Relaxed structures from a DFT study of Au on Ca's site in CaF2 (Fm-3m)

They can include metastable forms and reference structures, such as a clean host or a free molecule. Learned potentials proposed many of the starting structures, and made any amorphous part.

A periodic cell (AuCa19F40, charge +2, net moment 1 μB), relaxed in HSE06 with forces of up to 0.34 eV/Å left:
60
Lattice="-2.7192 5.4383 8.1575 8.1575 5.4383 2.7192 -8.1575 5.4383 -2.7192" pbc="T T T"
F -4.234 4.073 -1.346
F -6.63 7.039 -1.188
Ca -2.727 8.093 -0.051
Ca -2.824 2.833 0.023
Au 0.001 10.87 0.002
Ca -5.404 5.571 0.069
F -1.289 9.543 1.163
F 1.167 9.927 1.228
F -1.371 3.975 1.416
F -4.091 4.13 1.355
F 4.039 4.091 1.357
F 1.355 4.246 1.373
F -6.802 6.834 1.44
F -4.045 6.814 1.433
F -1.33 6.782 1.395
F 1.424 6.979 1.353
F -4.009 9.504 1.364
Ca 2.796 5.46 2.718
Ca -5.417 8.145 2.747
Ca -2.79 10.838 2.749
Ca 0.104 2.817 2.801
Ca -2.698 5.425 2.77
Ca -0.007 8.108 2.751
F 7.17 6.592 3.926
F 1.35 9.53 3.945
F -1.393 12.237 3.923
F -1.389 9.501 3.99
F -4.156 12.183 4.043
F 1.447 4.13 4.108
F 1.41 6.808 4.051
F 4.218 6.82 4.075
F -6.928 9.493 4.077
F -4.12 9.507 4.1
F -1.316 4.077 4.229
F -4.06 6.785 4.207
F -1.321 6.814 4.162
F -9.879 9.725 4.223
Ca 0.081 5.476 5.401
Ca -2.701 8.208 5.398
Ca 2.707 8.169 5.404
Ca -5.505 10.857 5.433
Ca -0.012 10.888 5.382
Ca -2.815 13.497 5.35
F 1.335 9.501 6.718
F 4.093 9.481 6.711
F -1.338 12.34 6.734
F 1.297 6.81 6.787
F -4.134 9.334 6.799
F -1.381 9.532 6.757
F -4.065 12.067 6.779
F -6.749 12.224 6.795
F 1.382 12.185 6.797
F -3.875 6.388 6.922
F -1.423 6.77 6.991
Ca 2.694 10.741 8.082
Ca 0.112 13.48 8.13
Ca 0.02 8.223 8.201
Ca -2.714 10.878 8.154
F 3.92 9.276 9.338
F 1.526 12.242 9.495

A periodic cell (AuCa19F40, charge +1), relaxed in HSE06:
60
Lattice="-2.7192 5.4383 8.1575 8.1575 5.4383 2.7192 -8.1575 5.4383 -2.7192" pbc="T T T"
F -4.23 4.073 -1.341
F -6.633 7.032 -1.211
Au -0.001 -0.001 0
Ca -2.803 2.792 0.019
Ca 0.001 5.439 0.001
Ca -2.74 8.106 0
Ca -5.43 5.551 0.05
F -4.088 4.114 1.337
F -1.342 6.669 1.348
F 1.064 9.847 1.272
F -1.383 3.911 1.414
F 4.029 4.103 1.357
F 1.331 4.23 1.388
F -6.802 6.83 1.438
F -4.074 6.805 1.432
F 1.413 6.971 1.353
F -4.142 9.519 1.358
F -1.533 9.308 1.484
Ca 2.75 5.457 2.724
Ca -0.058 8.134 2.731
Ca -2.757 10.783 2.74
Ca 0.078 2.79 2.796
Ca -2.709 5.415 2.751
Ca -5.437 8.16 2.755
F 7.086 6.486 3.971
F -1.361 6.795 4.034
F 1.359 9.531 3.966
F -4.095 12.188 4.046
F -1.378 12.235 3.952
F 1.378 4.128 4.113
F 1.393 6.822 4.056
F 4.202 6.807 4.075
F -6.919 9.509 4.084
F -4.11 9.494 4.103
F -1.356 9.521 4.125
F -1.339 4.081 4.207
F -4.076 6.786 4.193
F -9.802 9.83 4.188
Ca 0.04 5.534 5.419
Ca -2.659 8.182 5.427
Ca 2.72 8.156 5.403
Ca -5.467 10.859 5.435
Ca -0.008 10.901 5.408
Ca -2.796 13.527 5.364
F -1.184 7.008 6.676
F 1.357 9.511 6.726
F 4.085 9.486 6.72
F -1.334 12.405 6.745
F 1.425 6.798 6.801
F -4.131 9.346 6.806
F -1.375 9.648 6.811
F -4.049 12.087 6.771
F -6.746 12.213 6.802
F 1.37 12.203 6.822
F -3.781 6.471 6.887
Ca 2.713 10.765 8.109
Ca 0.086 13.524 8.14
Ca 0.023 8.211 8.159
F 3.916 9.284 9.37
F 1.513 12.243 9.5

A periodic cell (AuCa19F40, net moment 1 μB), relaxed in HSE06:
60
Lattice="-2.7192 5.4383 8.1575 8.1575 5.4383 2.7192 -8.1575 5.4383 -2.7192" pbc="T T T"
F -4.13 4.07 -1.355
F -6.648 6.97 -1.229
Au 0.001 0.001 0.001
Ca -2.717 2.705 0.003
Ca 0.001 5.439 0.001
Ca -5.434 5.483 0.014
Ca -2.732 8.132 -0.002
F -4.069 4.076 1.328
F -1.353 6.714 1.34
F 1.241 9.657 1.322
F -1.366 3.991 1.376
F 4.029 4.096 1.364
F 1.336 4.172 1.375
F -6.801 6.803 1.421
F -4.084 6.796 1.388
F 1.38 6.889 1.357
F -4.137 9.52 1.36
F -1.51 9.352 1.48
Ca 0.04 2.736 2.747
Ca -2.715 5.421 2.716
Ca 2.723 5.452 2.72
Ca -5.446 8.159 2.739
Ca -0.034 8.158 2.721
Ca -2.726 10.829 2.728
F 6.924 6.66 4.04
F -1.367 6.794 4.029
F 1.365 9.521 4.041
F -1.365 12.237 4.038
F -1.352 4.08 4.121
F 1.354 4.097 4.095
F -4.082 6.796 4.118
F 1.372 6.812 4.069
F 4.138 6.797 4.078
F -6.855 9.519 4.08
F -4.089 9.505 4.089
F -1.35 9.523 4.13
F -9.64 9.657 4.119
F -4.071 12.22 4.064
Ca 0.009 5.488 5.431
Ca -2.683 8.159 5.438
Ca 2.728 8.157 5.42
Ca -5.44 10.865 5.439
Ca -0.002 10.896 5.443
Ca -2.757 13.58 5.412
F -1.208 6.964 6.679
F 4.083 9.513 6.737
F -3.958 6.659 6.837
F 1.42 6.797 6.799
F -4.098 9.428 6.802
F 1.367 9.521 6.771
F -1.364 9.602 6.819
F -4.053 12.145 6.784
F -6.747 12.22 6.795
F 1.352 12.241 6.83
F -1.351 12.325 6.783
Ca 2.716 10.834 8.145
Ca 0.015 8.184 8.161
Ca 0 13.611 8.156
F 3.93 9.347 9.388
F 1.412 12.246 9.514

A periodic cell (AuCa19F40, charge -1), relaxed in HSE06:
60
Lattice="-2.7192 5.4383 8.1575 8.1575 5.4383 2.7192 -8.1575 5.4383 -2.7192" pbc="T T T"
F -6.689 6.899 -1.247
Au 0 0.001 0.001
Ca -2.714 2.71 -0.007
Ca -5.44 5.44 -0.005
Ca 0 5.439 0.001
Ca -2.714 8.168 -0.007
F -4.083 4.075 1.341
F -1.365 4.098 1.337
F -4.083 6.803 1.342
F -1.365 6.779 1.336
F 1.337 4.099 1.367
F 4.037 4.087 1.372
F -6.799 6.792 1.406
F 1.337 6.78 1.367
F 4.039 6.791 1.372
F -4.124 9.524 1.357
F -1.473 9.416 1.47
F 1.467 9.419 1.471
Ca -0.007 2.709 2.716
Ca -2.718 5.439 2.693
Ca 2.693 5.439 2.72
Ca -5.437 8.159 2.72
Ca -0.008 8.168 2.716
Ca -2.713 10.877 2.717
F -1.37 4.087 4.038
F -4.075 6.792 4.035
F -1.371 6.792 4.037
F -9.404 9.418 3.971
F 1.341 4.075 4.085
F 1.341 6.803 4.085
F 4.034 6.793 4.076
F -6.752 9.524 4.082
F -4.059 9.514 4.074
F -1.347 9.525 4.122
F 1.358 9.524 4.124
F -4.058 12.241 4.074
F -1.346 12.23 4.122
F 6.686 6.899 4.187
Ca -0.004 5.44 5.442
Ca -2.71 8.149 5.444
Ca 2.72 8.158 5.439
Ca -5.411 10.877 5.44
Ca -2.71 13.607 5.442
Ca 0.001 10.877 5.465
F -4.184 6.897 6.688
F -1.243 6.902 6.688
F 1.408 6.792 6.802
F -6.756 9.525 6.788
F -4.055 9.536 6.792
F -1.352 9.539 6.823
F 1.366 9.514 6.818
F 4.082 9.524 6.753
F -6.755 12.23 6.787
F -4.054 12.217 6.792
F -1.352 12.218 6.823
F 1.365 12.241 6.817
Ca -0.003 8.148 8.166
Ca 2.723 10.877 8.164
Ca -0.003 13.607 8.166
F 3.971 9.417 9.405

A periodic cell (AuCa19F40, charge -2, net moment 1 μB), relaxed in HSE06:
60
Lattice="-2.7192 5.4383 8.1575 8.1575 5.4383 2.7192 -8.1575 5.4383 -2.7192" pbc="T T T"
F -6.564 7.015 -1.112
Au 0 0.002 0
Ca -2.717 2.705 -0.017
Ca -5.437 5.439 0
Ca 0.001 5.439 0.001
Ca -2.717 8.173 -0.017
F -4.089 4.071 1.318
F -1.374 4.119 1.304
F -4.089 6.807 1.319
F -1.374 6.759 1.304
F 1.304 4.119 1.375
F 3.991 4.096 1.387
F 1.304 6.76 1.376
F 3.991 6.782 1.387
F -4.177 9.533 1.354
F -6.803 6.783 1.459
F -1.606 9.301 1.594
F 1.593 9.302 1.607
Ca -0.017 2.705 2.719
Ca -2.716 5.439 2.66
Ca 2.66 5.439 2.718
Ca -5.437 8.158 2.72
Ca -0.017 8.173 2.719
Ca -2.717 10.877 2.72
F -9.269 9.301 3.846
F -1.385 4.096 3.991
F -4.071 6.783 3.98
F -1.385 6.782 3.99
F 1.319 4.071 4.091
F 1.319 6.807 4.091
F 3.981 6.783 4.073
F -6.698 9.533 4.086
F -4.036 9.509 4.068
F -4.036 12.245 4.068
F -1.332 9.535 4.168
F 1.354 9.533 4.178
F -1.332 12.22 4.168
F 6.552 7.015 4.313
Ca 0 5.439 5.439
Ca -2.7 8.143 5.44
Ca 2.72 8.158 5.439
Ca -5.378 10.877 5.441
Ca -2.7 13.612 5.44
Ca -0.001 10.877 5.499
F -4.311 7.015 6.551
F -1.111 7.015 6.565
F 4.087 9.533 6.699
F 1.46 6.783 6.806
F -6.708 9.534 6.772
F 1.372 9.51 6.84
F -4.021 9.557 6.784
F -6.708 12.22 6.772
F -4.021 12.198 6.784
F 1.372 12.245 6.84
F -1.344 9.557 6.855
F -1.344 12.198 6.855
Ca 0 8.143 8.176
Ca 2.72 10.878 8.159
Ca 0 13.612 8.176
F 3.846 9.301 9.27

A periodic cell (AuCa19F40, charge -3), relaxed in HSE06:
60
Lattice="-2.7192 5.4383 8.1575 8.1575 5.4383 2.7192 -8.1575 5.4383 -2.7192" pbc="T T T"
Au -7.526 6.081 -2.055
F -5.704 7.87 -0.239
Ca -2.775 8.186 -0.051
Ca -2.755 2.696 -0.042
Ca -5.467 5.52 -0.048
F -1.445 4.184 1.234
F -4.155 4.044 1.297
F 1.187 4.143 1.288
F 1.284 6.696 1.324
F -1.391 6.812 1.26
F -4.025 6.725 1.368
F 3.999 6.786 1.364
F -1.51 9.409 1.445
F -4.128 9.524 1.355
F -6.884 6.666 1.525
F 1.698 9.131 1.709
Ca -2.731 5.384 2.645
Ca -5.463 8.105 2.604
Ca 0.061 2.645 2.702
Ca 2.617 5.348 2.678
Ca -0.043 8.163 2.68
Ca -2.71 10.859 2.693
F -1.44 6.729 3.922
F -9.402 9.406 3.941
F -1.385 4.036 3.986
F 3.885 6.724 4.022
F -4.109 6.762 4.006
F 1.255 6.77 4.034
F -6.744 9.449 4.044
F -4.072 9.468 4.012
F -4.04 12.226 4.03
F 1.27 4.097 4.127
F -1.393 9.479 4.115
F 1.28 9.478 4.208
F -1.353 12.165 4.199
F 6.354 7.156 4.42
Ca -0.036 5.424 5.44
Ca -2.739 8.111 5.422
Ca 2.673 8.115 5.394
Ca -5.385 10.829 5.362
Ca -2.708 13.61 5.436
Ca -0.039 10.809 5.516
F -1.034 7.119 6.403
F 1.476 6.698 6.735
F -4.219 6.895 6.662
F -6.687 9.528 6.728
F -4.05 9.518 6.719
F 4.064 9.501 6.706
F -6.64 12.166 6.663
F -4.037 12.194 6.721
F -1.401 9.584 6.833
F -1.358 12.237 6.835
F 1.357 12.189 6.845
F 1.351 9.443 6.856
Ca -2.775 10.893 8.107
Ca 2.741 10.864 8.165
Ca -0.007 13.603 8.159
Ca -0.052 8.117 8.264
F 3.942 9.368 9.355
F 1.333 9.601 9.476

A periodic cell (AuCa19F40, charge -4, net moment 1 μB), relaxed in HSE06 with forces of up to 0.14 eV/Å left:
60
Lattice="-2.7192 5.4383 8.1575 8.1575 5.4383 2.7192 -8.1575 5.4383 -2.7192" pbc="T T T"
F -5.719 7.889 -0.231
Ca -5.545 5.548 -0.099
Ca -2.809 2.692 0.014
Ca -0.091 5.463 0.012
Ca -2.789 8.167 -0.016
F -1.505 4.154 1.245
F -4.205 4.012 1.339
F -1.431 6.8 1.307
F 1.148 4.173 1.367
F -4.064 6.711 1.377
F 1.251 6.728 1.359
F 3.916 6.771 1.43
F -4.147 9.509 1.388
F -1.523 9.392 1.46
F -6.901 6.666 1.565
F 1.544 9.227 1.591
Ca 0.079 2.601 2.691
Ca -2.786 5.349 2.671
Ca 2.589 5.309 2.729
Ca -5.487 8.098 2.674
Ca -2.72 10.848 2.712
Ca -0.067 8.16 2.751
F -9.29 9.235 3.847
F -1.424 3.991 3.936
F -1.482 6.671 3.931
F -4.124 6.729 4.018
F 1.31 6.727 4
F 3.91 6.717 4.086
F -6.706 9.42 4.143
F -4.057 9.433 4.051
F -1.441 9.522 4.105
F 1.303 9.511 4.137
F -4.029 12.202 4.061
F 1.236 4.093 4.217
F -1.354 12.15 4.187
F 6.458 7.041 4.33
Ca 2.584 8.094 5.417
Ca -5.353 10.774 5.423
Ca -2.704 13.594 5.428
Ca -0.103 5.541 5.538
Ca -0.063 10.736 5.528
Ca -2.596 8.031 5.567
F -0.272 7.852 5.763
F -4.383 6.996 6.637
F 4.043 9.456 6.735
F -6.633 12.165 6.701
F 1.544 6.63 6.83
F -6.742 9.519 6.797
F -4.037 9.521 6.771
F -4.046 12.199 6.762
F 1.432 9.524 6.88
F -1.382 12.167 6.851
F 1.332 12.176 6.889
F -1.429 9.607 6.965
Au -1.929 6.23 8.196
Ca 0.05 8.186 8.195
Ca 2.764 10.875 8.194
Ca -0.033 13.574 8.182
F 3.945 9.357 9.392
F 1.347 9.607 9.508

A periodic cell (AuCa19F40, charge +1, net moment 2 μB), relaxed in HSE06 with forces of up to 0.11 eV/Å left:
60
Lattice="-2.7192 5.4383 8.1575 8.1575 5.4383 2.7192 -8.1575 5.4383 -2.7192" pbc="T T T"
F -4.139 4.07 -1.352
F -6.649 6.98 -1.2
Ca -2.746 2.749 0.011
Ca 0.001 5.44 0.001
Ca -5.416 5.504 0.036
Ca -2.726 8.12 -0.045
Au -0.002 10.875 0.003
F -1.268 9.594 1.164
F -4.075 4.093 1.344
F 1.281 9.735 1.278
F -1.364 4.049 1.389
F 4.032 4.087 1.371
F 1.349 4.192 1.364
F -6.803 6.812 1.429
F -4.062 6.806 1.391
F -1.347 6.83 1.395
F 1.387 6.907 1.359
F -4.012 9.51 1.37
Ca -2.71 5.433 2.741
Ca 2.758 5.461 2.72
Ca -5.427 8.148 2.739
Ca 0.013 8.144 2.736
Ca -2.746 10.877 2.729
Ca 0.058 2.767 2.762
F 6.999 6.723 3.991
F -1.382 9.505 3.997
F 1.353 9.52 4.02
F -1.384 12.235 4.009
F 1.413 4.106 4.097
F -4.071 6.796 4.14
F 1.381 6.801 4.069
F 4.155 6.81 4.083
F -6.873 9.506 4.076
F -4.098 9.516 4.09
F -4.13 12.211 4.062
F -1.333 4.081 4.152
F -1.335 6.812 4.162
F -9.715 9.595 4.167
Ca 0.03 5.441 5.428
Ca -2.73 8.173 5.421
Ca 2.711 8.169 5.42
Ca -5.474 10.857 5.438
Ca -0.007 10.884 5.417
Ca -2.777 13.549 5.397
F 4.086 9.506 6.729
F 1.294 6.806 6.79
F -4.104 9.409 6.801
F -1.371 9.487 6.763
F 1.345 9.511 6.767
F -4.067 12.123 6.795
F -6.75 12.229 6.788
F 1.358 12.224 6.815
F -1.353 12.269 6.77
F -3.997 6.581 6.88
F -1.45 6.722 6.995
Ca 2.698 10.811 8.124
Ca 0.028 13.566 8.149
Ca 0.01 8.198 8.204
F 3.932 9.336 9.357
F 1.424 12.247 9.511

A periodic cell (AuCa19F40, charge +2, net moment 3 μB), relaxed in HSE06 with forces of up to 0.13 eV/Å left:
60
Lattice="-2.7192 5.4383 8.1575 8.1575 5.4383 2.7192 -8.1575 5.4383 -2.7192" pbc="T T T"
F -6.907 6.692 -1.477
F -4.152 4.069 -1.336
F -4.152 6.807 -1.335
Ca -2.751 2.771 0.013
Ca -2.751 8.106 0.013
Ca -5.408 5.438 0.056
F -1.24 9.623 1.243
F 1.251 9.625 1.243
F -6.793 6.813 1.293
F -4.065 4.091 1.398
F -1.35 4.052 1.394
F 1.401 4.052 1.351
F -4.065 6.784 1.398
F -1.35 6.824 1.394
F 1.402 6.824 1.353
F -4.009 9.502 1.357
Ca 2.785 5.436 2.71
Ca -5.433 8.156 2.714
Ca -2.772 10.876 2.742
Ca 0.021 2.771 2.754
Ca -2.709 5.439 2.777
Ca 0.019 8.106 2.754
F 6.917 6.692 3.962
F -1.382 9.508 3.998
F 1.365 9.501 4.011
F -1.382 12.245 3.998
F 1.406 4.092 4.067
F -4.075 6.814 4.14
F 1.407 6.784 4.066
F 4.147 6.814 4.076
F -6.856 9.501 4.075
F -4.117 9.53 4.085
F -4.116 12.222 4.084
F -1.328 4.069 4.154
F -1.327 6.806 4.154
F -9.626 9.623 4.19
Ca 0.063 5.438 5.409
Ca -2.729 8.208 5.397
Ca 2.723 8.158 5.437
Ca -5.494 10.878 5.441
Ca -0.001 10.875 5.374
Ca -2.731 13.544 5.399
F 1.3 6.812 6.794
F -4.111 9.49 6.799
F -1.36 9.49 6.758
F 1.355 9.531 6.753
F 1.356 12.223 6.753
F -4.111 12.261 6.801
F -1.359 12.262 6.757
F -3.96 6.691 6.908
F -1.469 6.69 6.91
F 4.084 9.501 6.858
Ca 0.043 8.209 8.137
Ca 2.699 10.875 8.096
Ca 0.041 13.543 8.138
Au -2.718 5.435 8.152
Ca -2.714 10.877 8.154
F 1.441 9.507 9.487
F 1.442 12.246 9.487
F 4.197 9.622 9.627

A periodic cell (AuCa19F40, charge +3), relaxed in DD-RSH-CAM with forces of up to 0.46 eV/Å left:
60
Lattice="-2.7192 5.4383 8.1575 8.1575 5.4383 2.7192 -8.1575 5.4383 -2.7192" pbc="T T T"
F -4.291 4.062 -1.29
F -4.255 6.801 -1.292
Ca -2.845 2.85 0.029
Ca 0.001 5.44 0
Au -0.001 10.873 0.003
Ca -2.817 8.027 0.113
Ca -5.347 5.462 0.174
F 1.144 1.187 0.868
F -6.791 6.858 1.212
F 0.846 9.697 1.156
F 1.434 6.865 1.32
F -4.184 9.483 1.323
F -1.378 3.854 1.441
F 1.42 4.009 1.382
F -1.366 6.583 1.36
F -4.071 4.098 1.459
F -4.092 6.765 1.521
F -1.61 9.197 1.57
Ca 2.776 5.436 2.7
Ca -0.083 8.055 2.749
Ca -5.457 8.2 2.749
Ca -2.822 10.71 2.744
Ca -2.712 5.418 2.843
Ca 0.029 2.91 2.883
F 6.95 6.234 3.888
F 1.357 9.521 3.894
F -1.372 12.238 3.873
F -1.364 6.78 4.046
F 1.435 6.826 4.041
F 4.213 6.791 4.041
F -4.088 12.148 4.034
F 1.371 4.168 4.125
F -6.929 9.526 4.118
F -4.152 9.491 4.117
F -1.353 9.537 4.114
F -1.345 4.079 4.286
F -4.073 6.795 4.265
F -9.668 10.084 4.274
Ca -0.005 10.899 5.316
Ca -2.746 13.407 5.276
Ca 0.105 5.605 5.414
Ca 2.74 8.115 5.411
Ca -2.635 8.263 5.409
Ca -5.493 10.881 5.46
F -1.108 7.118 6.59
F 1.376 9.552 6.638
F 1.354 12.218 6.7
F -1.338 12.461 6.717
F 1.466 6.833 6.836
F -4.151 9.452 6.838
F -1.351 9.732 6.799
F -4.137 12.308 6.776
F 4.074 9.458 6.946
F -3.564 6.625 7.002
F -3.862 15.13 7.29
Ca 0.101 8.29 8.045
Ca 2.63 10.854 7.985
Ca 0.127 13.466 8.13
F 1.538 9.515 9.45
F 1.573 12.254 9.449

A periodic cell (AuCa19F40, charge +2, net moment 1 μB), relaxed in DD-RSH-CAM with forces of up to 0.31 eV/Å left:
60
Lattice="-2.7192 5.4383 8.1575 8.1575 5.4383 2.7192 -8.1575 5.4383 -2.7192" pbc="T T T"
F -4.236 4.075 -1.351
F -6.589 7.092 -1.146
Ca -2.736 8.086 -0.052
Ca -2.848 2.856 0.023
Ca -5.411 5.583 0.071
F -1.263 9.557 1.097
F 1.153 10.012 1.226
F -1.385 3.979 1.416
F -4.107 4.138 1.351
F 4.027 4.098 1.362
F 1.345 4.27 1.373
F -4.048 6.817 1.428
F -1.326 6.788 1.4
F 1.427 7.007 1.357
F -3.998 9.511 1.366
F -6.812 6.833 1.452
Ca 2.794 5.455 2.723
Ca -5.413 8.139 2.741
Ca 0.105 2.823 2.803
Ca -2.702 5.43 2.766
Ca -0.009 8.101 2.765
Ca -2.805 10.841 2.76
F 7.235 6.586 3.908
F 1.339 9.529 3.948
F -1.399 12.233 3.924
F -1.397 9.502 3.972
F -4.16 12.185 4.042
F 1.45 4.129 4.11
F 1.415 6.808 4.053
F 4.22 6.827 4.077
F -6.93 9.487 4.074
F -4.124 9.505 4.099
F -1.311 4.08 4.228
F -4.049 6.785 4.202
F -1.313 6.812 4.178
F -9.944 9.725 4.245
Ca -2.815 13.491 5.348
Ca 0.094 5.474 5.392
Ca -2.7 8.212 5.388
Ca 2.703 8.175 5.41
Ca -5.504 10.858 5.429
Ca -0.007 10.884 5.386
F 1.338 9.497 6.723
F 4.102 9.481 6.699
F -1.325 12.335 6.736
F 1.29 6.803 6.786
F -4.137 9.308 6.794
F -1.384 9.528 6.751
F -4.054 12.044 6.779
F -6.738 12.216 6.789
F 1.397 12.176 6.801
F -3.867 6.302 6.926
F -1.445 6.758 7.053
Ca 2.702 10.732 8.08
Ca 0.139 13.458 8.129
Au -2.712 5.443 8.15
Ca 0.025 8.227 8.203
Ca -2.714 10.875 8.155
F 3.879 9.222 9.299
F 1.525 12.239 9.503

A periodic cell (AuCa19F40, charge +1), relaxed in DD-RSH-CAM with forces of up to 0.21 eV/Å left:
60
Lattice="-2.7192 5.4383 8.1575 8.1575 5.4383 2.7192 -8.1575 5.4383 -2.7192" pbc="T T T"
F -4.24 4.072 -1.342
F -6.624 7.049 -1.206
Ca -2.83 2.817 0.022
Ca 0.001 5.439 0.001
Ca -5.438 5.56 0.05
Ca -2.745 8.103 0.001
F -4.099 4.123 1.341
F -1.34 6.662 1.346
F 1.023 9.885 1.277
F -1.394 3.904 1.417
F 4.023 4.107 1.355
F 1.324 4.241 1.392
F -6.805 6.832 1.438
F -4.077 6.808 1.426
F 1.42 6.983 1.354
F -4.146 9.524 1.36
F -1.544 9.297 1.487
Ca 2.745 5.452 2.731
Ca -0.065 8.134 2.737
Ca -5.435 8.161 2.75
Ca -2.758 10.777 2.741
Ca 0.083 2.794 2.797
Ca -2.712 5.42 2.752
F 7.108 6.451 3.959
F -1.36 6.793 4.033
F 1.356 9.532 3.968
F -4.091 12.187 4.043
F -1.377 12.234 3.953
F 1.373 4.129 4.116
F 1.393 6.824 4.057
F 4.199 6.814 4.072
F -6.917 9.502 4.087
F -4.11 9.492 4.102
F -1.358 9.523 4.126
F -1.34 4.081 4.206
F -4.073 6.784 4.19
F -9.827 9.863 4.201
Ca 0.04 5.54 5.419
Ca -2.652 8.181 5.424
Ca 2.717 8.156 5.409
Ca -5.462 10.865 5.428
Ca -0.005 10.896 5.407
Ca -2.8 13.523 5.361
F -1.172 7.021 6.669
F 1.36 9.508 6.733
F 4.087 9.485 6.721
F -1.324 12.412 6.742
F 1.429 6.792 6.799
F -4.138 9.334 6.805
F -1.377 9.655 6.812
F -4.041 12.076 6.767
F -6.74 12.21 6.803
F 1.382 12.193 6.818
F -3.742 6.43 6.882
Ca 2.72 10.757 8.109
Ca 0.113 13.499 8.137
Au -2.713 5.445 8.155
Ca 0.026 8.213 8.157
F 3.908 9.268 9.366
F 1.523 12.244 9.501

A periodic cell (AuCa19F40, net moment 1 μB), relaxed in DD-RSH-CAM:
60
Lattice="-2.7192 5.4383 8.1575 8.1575 5.4383 2.7192 -8.1575 5.4383 -2.7192" pbc="T T T"
F -4.131 4.071 -1.358
F -6.648 6.969 -1.234
Au 0.001 0.001 0.001
Ca -2.716 2.702 0.002
Ca 0.001 5.439 0.001
Ca -5.436 5.479 0.011
Ca -2.734 8.13 0
F -4.069 4.075 1.33
F -1.354 6.713 1.341
F 1.225 9.672 1.317
F -1.367 3.989 1.375
F 4.029 4.095 1.363
F 1.337 4.172 1.375
F -6.799 6.804 1.419
F -4.086 6.794 1.385
F 1.38 6.891 1.357
F -4.138 9.519 1.361
F -1.509 9.352 1.476
Ca 0.039 2.733 2.745
Ca -2.716 5.42 2.716
Ca 2.722 5.451 2.721
Ca -5.446 8.16 2.74
Ca -0.033 8.159 2.72
Ca -2.724 10.829 2.728
F 6.937 6.644 4.034
F -1.366 6.796 4.03
F 1.365 9.522 4.043
F -1.364 12.236 4.042
F -1.353 4.081 4.117
F 1.352 4.095 4.094
F -4.082 6.795 4.116
F 1.371 6.811 4.071
F 4.139 6.796 4.078
F -6.857 9.52 4.081
F -4.088 9.506 4.088
F -1.351 9.521 4.129
F -9.654 9.673 4.125
F -4.07 12.221 4.065
Ca 0.006 5.487 5.431
Ca -2.684 8.158 5.439
Ca 2.729 8.156 5.419
Ca -5.44 10.865 5.437
Ca -0.002 10.897 5.443
Ca -2.756 13.583 5.414
F -1.209 6.964 6.683
F 4.082 9.512 6.74
F -3.942 6.645 6.842
F 1.42 6.798 6.798
F -4.098 9.426 6.802
F 1.369 9.522 6.774
F -1.363 9.604 6.818
F -4.054 12.145 6.784
F -6.746 12.222 6.796
F 1.351 12.241 6.829
F -1.35 12.328 6.784
Ca 2.719 10.837 8.147
Ca 0.017 8.186 8.159
Ca -0.001 13.614 8.157
F 3.93 9.347 9.393
F 1.413 12.246 9.517

A periodic cell (AuCa19F40, charge -1), relaxed in DD-RSH-CAM:
60
Lattice="-2.7192 5.4383 8.1575 8.1575 5.4383 2.7192 -8.1575 5.4383 -2.7192" pbc="T T T"
F -6.681 6.909 -1.238
Au 0.001 0.001 0.001
Ca -2.718 2.713 -0.007
Ca -5.438 5.439 -0.003
Ca 0.002 5.44 0.001
Ca -2.718 8.165 -0.008
F -4.083 4.077 1.342
F -1.366 4.103 1.335
F -4.083 6.801 1.342
F -1.365 6.775 1.335
F 1.336 4.103 1.367
F 4.035 4.086 1.373
F -6.798 6.792 1.408
F 1.336 6.776 1.368
F 4.035 6.792 1.373
F -4.127 9.524 1.359
F -1.481 9.407 1.477
F 1.475 9.409 1.48
Ca -0.007 2.715 2.719
Ca -2.718 5.44 2.695
Ca 2.694 5.439 2.719
Ca -5.438 8.158 2.72
Ca -0.007 8.165 2.719
Ca -2.715 10.877 2.72
F -1.372 4.086 4.034
F -4.077 6.793 4.032
F -1.371 6.792 4.033
F -9.395 9.409 3.964
F 1.343 4.077 4.085
F 1.343 6.801 4.085
F 4.031 6.793 4.078
F -6.749 9.524 4.082
F -4.06 9.515 4.074
F -1.345 9.525 4.125
F 1.358 9.524 4.128
F -4.059 12.241 4.074
F -1.345 12.23 4.124
F 6.678 6.908 4.196
Ca -0.004 5.439 5.438
Ca -2.709 8.151 5.439
Ca 2.72 8.158 5.439
Ca -5.411 10.878 5.439
Ca -2.709 13.603 5.44
Ca 0.001 10.878 5.466
F -4.192 6.907 6.679
F -1.235 6.91 6.682
F 1.409 6.793 6.801
F -6.752 9.525 6.785
F -4.054 9.54 6.792
F -1.352 9.541 6.823
F 1.366 9.514 6.816
F 4.081 9.524 6.75
F -6.752 12.229 6.786
F -4.054 12.213 6.792
F -1.352 12.214 6.823
F 1.366 12.24 6.816
Ca 0 8.153 8.167
Ca 2.72 10.878 8.162
Ca -0.001 13.602 8.166
F 3.964 9.408 9.396
